First-principles data

formula, symmetry, theory, cell volume per atom [Å^3/atom], experiment
BPS4, I-4, r2SCAN meta-GGA, 19.2, BPS4 (I222): volume = 22.15 Å³/atom (diffraction)
ZrBr2 (zirconium dibromide), Pmn21, r2SCAN+rVV10, 25.9, -
Ag2HgI4 (silver mercury iodide), P21, r2SCAN meta-GGA, 38.9, Ag2HgI4 (I-4): volume = 36.01 Å³/atom (diffraction)
CdGa3In, I4mm, r2SCAN meta-GGA, 21.4, -
CPbY2, P63/mmc, r2SCAN+rVV10, 22.7, -
Cd2Sb2Sr, P-3m1, r2SCAN+rVV10, 30.2, volume = 30.04 Å³/atom (diffraction)
InKS2, R-3m, r2SCAN+rVV10, 23.6, InKS2 (C2/c): volume = 27.91 Å³/atom (diffraction)
CeOsPN, P4/nmm, r2SCAN meta-GGA, 15.9, -
cubic cesium tin tribromide, -, r2SCAN+rVV10, 38.5, -
PtAuAl4, R-3m, r2SCAN meta-GGA, 17.6, -
Cl4Rb3Tl, P4/mmm, r2SCAN+rVV10, 28.8, -
C4O4RbTl, Cm, r2SCAN meta-GGA, 16.4, -
TlIrO3, P63/mmc, r2SCAN+rVV10, 15.2, -
RbN3, R-3m, r2SCAN+rVV10, 22.9, -
B4W2Zr, Immm, GGA-PBEsol, 10.1, -
Ge3Hg3O17Si5, P1, r2SCAN meta-GGA, 19.1, -
GaGeLi, P63mc, r2SCAN meta-GGA, 17.1, volume = 17.07 Å³/atom (diffraction)
LuPd2Sb, Fm-3m, r2SCAN meta-GGA, 18.8, -
Cu3Au-type PbPt3, -, r2SCANh, 17.0, volume = 16.71 Å³/atom (diffraction)
InPt3Sc2, P-3m1, r2SCAN meta-GGA, 17.7, -
rock-salt holmium bismuthide, -, r2SCAN+rVV10, 30.5, volume = 30.20 Å³/atom (diffraction)
CaAlGe, P-6m2, GGA-PBEsol, 22.2, -
Hg4B4O8·H2O, C2, r2SCAN meta-GGA, 14.3, -
NaZn13-type BaCu13, -, r2SCAN meta-GGA, 13.9, -